First-principles data

Q: What does SevenNet-l3i5 (machine-learned potential) give for RbCuScN2 [P-4m2] (+1% uniaxial strain parallel to [100])?
A: The volume is 19 Å³ per atom.

Q: What does PET-OMat-S (machine-learned potential) give for bcc Li?
A: The modulus of rigidity (Hill average) is 3.77 GPa, the Young's modulus (Voigt–Reuss–Hill average) is 10.32 GPa, the elastic stiffness coefficient c11 is 13.96 GPa, the elastic stiffness coefficient c12 is 12.72 GPa, the elastic stiffness coefficient c44 is 9.79 GPa and the Voigt-Reuss-Hill Poisson ratio ν_VRH is 0.369.
Experiment gives it a shear modulus of 4 GPa (298 K, Hill average of elastic constants measured by nanoindentation), a Young's modulus of 11.5 GPa (bcc), a C11 of 13.5 GPa (bcc, 298 K), a C12 of 11.44 GPa (bcc, single crystal, 298 K), a C44 of 8.8 GPa (bcc, 298 K) and a Poisson's ratio of 0.346 (Voigt-Reuss-Hill average of measured elastic constants).

Q: What does DFT (PBE) give for TiIrCoNi [Pmmm]?
A: The magnetic moment per atom is 0.3 μ_B/atom.

Q: What does PET-MAD-S 1.6 (machine-learned potential) give for ordered Hf0.25Ti0.75Si [Pmmm] ((010) biaxial strain, ε = -0.5%)?
A: The volume is 15 Å³ per atom.

Task: estimate the PET-OMat-S+D3(BJ) (machine-learned potential) result for Sn2SiGeO8 [Pmmm].
Answer: volume 11 Å³ per atom

Task: estimate the DFT (PBE) result for Ga2Al2As3Bi [Pm] (under uniaxial strain of +1% in the [100] direction, other dimensions fixed).
Answer: average nearest-neighbour interatomic distance 2.531 angstrom, shortest Al nearest-neighbour distance 2.477 angstrom and longest Al bond length in the first coordination shell 2.696 angstrom

Q: What does DFT (PBEsol) give for HfGeO4 [P-421m]?
A: The hole effective mass mh* harmonically averaged over directions is 1.921 mₑ, the modulus of rigidity (Hill average) is 114.6 GPa, the Young's modulus (Voigt–Reuss–Hill average) is 294.2 GPa, the elastic stiffness coefficient c11 is 289.7 GPa and the elastic stiffness coefficient c12 is 187.1 GPa.

Q: What does PBE+U give for Gd3Cu4Ga7 [C2/m]?
A: The lattice parameter a is 15.70 angstrom, the lattice parameter b is 4.229 angstrom, the c is 9.531 angstrom and the β (conventional cell) is 127.3 °.

Task: estimate the DFT (PBEsol) result for InAlN2 [Cm] (-0.8% biaxial strain in the (001) plane) (remark: without LO-TO splitting).
Answer: highest phonon wavenumber at q = 0 (without LO–TO splitting) 759 cm-1

Task: estimate the WC result for rock salt LaTe [Fm-3m].
Answer: volume 33 Å³ per atom
In the lab, LaTe (Fm-3m) shows a volume of 32.91 Å³/atom (diffraction).

Task: estimate the HSE06@PBE result for Sr3Zr2HfO9 [P-3m1].
Answer: calculated band gap 5.3 eV

Task: estimate the DFT (PBEsol) result for AlBNSb [Pmm2].
Answer: DOS within ~0.2 eV of EF 0.256 states/eV per atom and Fermi velocity averaged over the Fermi surface 7.104 10⁵ m/s